Calculated properties

According to DFT-LDA, Br$_2$CdCl$_2$Zn (Cm, #8) has a wavenumber of the lowest-lying optical phonon at the Brillouin zone centre (negative if imaginary) of 55.63 cm-1.
According to r2SCAN+D3(BJ)-ATM+SOC, a barium-on-potassium substitution in K$_2$NbO$_6$Sb (Pmm2, #25) (1/8 substitution) (remark: doubtful: it includes the strain energy of another functional's geometry) has a substitutional energy of -2.48 eV.
At the DFT (PBEsol) level, the (010) surface of Ti3CrN4 (C2/m) (4.4 Å film) shows an E$_{vac}$ − E$_F$ of 3.69 eV.
At the DFT (PBEsol) level, a (001)-cut slab of Al (about 10 Å thick, with silver in place of the outermost aluminum) shows a calculated band-gap energy of 0.00 eV.
According to PET-OMAD-S (machine-learned potential), MgSe$_2$Zn (P3m1, #156) (remark: without LO-TO splitting) has a highest optical phonon frequency at Γ of 288 cm-1.
At the rSCAN level, a (001)-oriented surface of Au (Fm$\bar{3}$m, #225) (t$_{film}$ = 8.3 Å) shows a DOS within ~0.2 eV of E$_F$ of 0.267 states/eV per atom.
According to DFT (PBE), CoCu$_2$Pt$_3$ (P3m1, #156) has a DOS within ~0.4 eV of E$_F$ of 0.787 states/eV per atom, a DOS spin polarization near E$_F$ of -34.26 % and a maximum local spin moment of 1.887 μB.
At the PET-MAD-S 1.6 (machine-learned potential) level, a (11$\bar{2}$0)-oriented surface of Cu$_6$Zn (R$\bar{3}$m, #166) (t$_{film}$ = 5.1 Å) shows an E$_{surf}$ of 1.72 J/m².
At the PBE+D3(BJ) level, a (0001)-oriented surface of β-N$_4$Si$_3$ (t$_{film}$ = 7.3 Å) shows an electron affinity (EA) of 3.88 eV. Experiment gives N4Si3 (amorphous) an electron affinity of 2.1 eV.
At the DFT-LDA level, a (11$\bar{2}$0)-oriented surface of akimotoite (MgO$_3$Si) (R$\bar{3}$, #148) (t$_{film}$ = 9.4 Å) shows an IP of 7.00 eV.
At the r2SCAN meta-GGA level, Mg$_3$O$_4$Zn (Pm$\bar{3}$m, #221) shows a volume per atom of 9.4 Å3/atom.
According to DFT (PBEsol), a neutral niobium vacancy defect in NbO$_5$Ta (P2/m, #10) (28-atom supercell) (remark: doubtful) has a maximum local spin moment of 1.200 μB.
At the DFT (PBEsol) level, a freestanding sheet of Ga$_2$SeTe (remark: doubtful) shows an electron affinity (EA) of 4.17 eV.
At the DFT (PBEsol) level, a titanium-on-chromium substitution in spinel CdCr$_2$Se$_4$ (doped with 25% titanium) (remark: doubtful: the moment doesn't fit the electron count, so bands are partly filled on this k-mesh) shows a net spin magnetisation per cell of 9.86 μB and a maximum local spin moment of 2.993 μB.
At the WC level, a (11$\bar{2}$0)-oriented surface of CNbV (P3m1, #156) (t$_{film}$ = 4.5 Å) shows an E$_{vac}$ − E$_F$ of 3.17 eV.
At the rev-vdW-DF2 level, a bromine-on-tellurium substitution (next to 6 Ge) in GaGe$_2$SbTe$_5$ (P3m1, #156) (doped with 20% bromine) shows a lattice parameter a of 4.176 Å, a c lattice constant of 17.32 Å, a mean dopant–neighbour distance over the 6 closest atoms of 3.115 Å and a relative variation of the volume per atom of 2.348 %.
According to DFT (PBE), a (010)-oriented surface of NTiZr (Cmmm, #65) (t$_{film}$ = 7.7 Å) has a DOS within ~0.2 eV of E$_F$ of 1.000 states/eV per atom.
At the DFT (PBEsol) level, a neutral cobalt vacancy defect in Au$_3$Co (Pm$\bar{3}$m, #221) (32-atom supercell) shows a DOS within ~0.4 eV of E$_F$ of 1.050 states/eV per atom, a DOS spin polarization near E$_F$ of -17.05 %, a net spin magnetisation per cell of 1.344 μB and a maximum local spin moment of 1.861 μB.
At the DFT (PBE) level, CoNiSi$_2$ (Pmc2$_1$, #26) shows a DOS within ~0.2 eV of E$_F$ of 0.329 states/eV per atom.
At the PET-MAD-S 1.6 (machine-learned potential) level, a phosphorus-on-carbon substitution in CGa$_2$O (P3m1, #156) (1/9 substitution) shows a substitutional energy of -1.65 eV.
According to DFT (PBEsol), a (100)-oriented surface of O$_6$Sr$_2$TiZr (I4/m, #87) (t$_{film}$ = 8.4 Å) has an IP of 6.09 eV.
At the PET-OMat-S (machine-learned potential) level, a neutral Ta-on-Si antisite in TaSiC2 (P63mc) (32-atom cell, from the pure elements) shows a formation energy E$_f$ of 0.30 eV.
At the PET-OMAD-S (machine-learned potential) level, an antimony-on-sulfur substitution in PdSSe (P2$_1$/c, #14) (1/8 substitution) (remark: doubtful: it includes the strain energy of another functional's geometry) shows a substitutional energy of 0.14 eV.
According to PET-OMAD-S (machine-learned potential), a (010)-oriented surface of ReTi (Cmmm, #65) (t$_{film}$ = 9.1 Å) has an E$_{surf}$ of 2.58 J/m².
At the PBE+D3(BJ) level, Sb2SeTe2 (R-3m) shows a calculated E$_g$^dir of 0.183 eV. Experimentally, Sb2SeTe2 (alloy, R-3m) has a band gap of 0.38 eV (4.2 K, infrared transmission).
At the DFT (PBE) level, a (010)-oriented surface of Cd$_2$MgSeTe$_2$ (Cm, #8) (t$_{film}$ = 4.5 Å) shows an IP of 5.72 eV.
At the DFT (PBEsol) level, the (110) surface of rock-salt ZrN (Fm-3m) (8.1 Å film) shows a DOS within ~0.2 eV of E$_F$ of 0.517 states/eV per atom.
According to DFT (PBEsol), spinel ZnIn2O4 (Fd-3m) has a Hill shear modulus of 59.96 GPa, a Young's modulus (Voigt–Reuss–Hill average) of 158.7 GPa, a C$_{11}$ of 212.5 GPa, a C$_{12}$ of 118.8 GPa, a C$_{44}$ of 70.71 GPa and a ν (Hill average) of 0.324.
According to DFT-LDA, a (010)-oriented surface of Al$_3$Ir (C2/m, #12) (t$_{film}$ = 5.8 Å) has a DOS within ~0.2 eV of E$_F$ of 0.441 states/eV per atom.
At the DFT (PBE) level, a (110)-oriented surface of GeSiW (I4mm, #107) (t$_{film}$ = 9.2 Å) shows an E$_{vac}$ − E$_F$ of 4.34 eV.
According to r2SCAN meta-GGA, Sn5Si7 (Cm) has a lattice parameter a of 18.23 Å, a b lattice parameter of 4.158 Å, a c lattice constant of 8.373 Å and a conventional-cell β of 103.2 degrees.
According to HSE06@PBE, Cd$_4$SSe$_2$Te (Pm, #6) has a calculated band-gap energy of 0.93 eV.